Computed values

Calculations on CdF6Li2Zn [No. 146] ((11-20)-plane biaxial strain: -1.5%) with vdW-DF2 yield a strain energy per atom of 1.473 meV per atom and an average of the two in-plane principal stresses (tension taken as positive) of -1.491 GPa.
With PET-OMat-S (machine-learned potential), we obtain for CoFePt [No. 107] an average volume per atom of 13.0 Å^3/atom.
As measured, CuAl2 (I4/mcm) has a volume of 14.96 Å³/atom (diffraction). Calculations on CuAl2 [I4/mmm] with GGA-PBEsol yield an average volume per atom of 14.3 Å^3/atom.
With HSE, we obtain for a sheet of HfNBr an ionization potential of 6.89 eV.
With HSE, we obtain for As2O2VY2 [No. 187] (at a pressure of 2.5 GPa) a magnetic moment of 0.43 μB per atom.
With GFN1-xTB (tight binding), we obtain for C5GeSi4 [No. 8] an average volume per atom of 11.5 Å^3/atom.
With vdW-DF2, we obtain for Ni6PbSb [P4/mmm] a near-Fermi-level density of states (DOS, window half-width ≈ 0.2 eV) of 0.569 states/eV per atom.
Calculations on HfO8Ti2Zr [No. 25] (under uniaxial strain of +2.4% in the [001] direction) with GGA-PBEsol yield a unit-cell edge length a of 3.844 Å, a cell length b of 3.862 Å, a cell length c of 10.34 Å, a ρ_calc of 5.339 g cm⁻³, an average nearest-neighbor distance ⟨d_NN⟩ of 1.986 Å and a distance from oxygen to the closest atom in its first coordination shell of 1.951 Å.
With HSE, we obtain for Ba2MnO6Ti [No. 123] (in the Ba2ZrMnO6 lattice) a magnetic moment of 0.32 μB per atom.
When Pt (Fm-3m) is measured, the shear modulus is 61 GPa (fcc, commercial purity), the Young's modulus is 172 GPa (293 K), the C11 is 347 GPa (cubic, single crystal, 298 K), the C12 is 250.7 GPa (cubic, single crystal), the C44 is 76 GPa (fcc) and the Poisson's ratio is 0.39 (fcc, 293 K). Calculations on Pt with SevenNet-l3i5 (machine-learned potential) yield a G_H of 56.77 GPa, a Young's modulus E in the Hill approximation of 158.2 GPa, a single-crystal elastic constant C11 of 295.2 GPa, a single-crystal elastic constant C12 of 224.1 GPa, a single-crystal elastic constant C44 of 77.66 GPa and a ν (Hill average) of 0.394.
Calculations on GeSi7 [No. 115] ((001)-plane biaxial strain: -2%) with GGA-PBE yield an electron effective mass of 0.39 m_0.
Calculations on Pb6S5Se [P-3m1] with HSE06@PBE yield a computed band-gap energy of 0.62 eV.